{"compound": "erbium orthophosphate", "space_group": "I41/amd", "measured": "highest zone-centre phonon 1058 cm⁻¹ (295 K, micro-Raman)", "method": "r2SCAN meta-GGA", "remark": "without LO-TO splitting", "highest phonon wavenumber at q = 0 (without LO–TO splitting) [cm⁻¹]": 1066}
{"compound": "SrPbO2", "space_group": "R-3m", "method": "r2SCAN meta-GGA", "cell volume per atom [A^3/atom]": 17}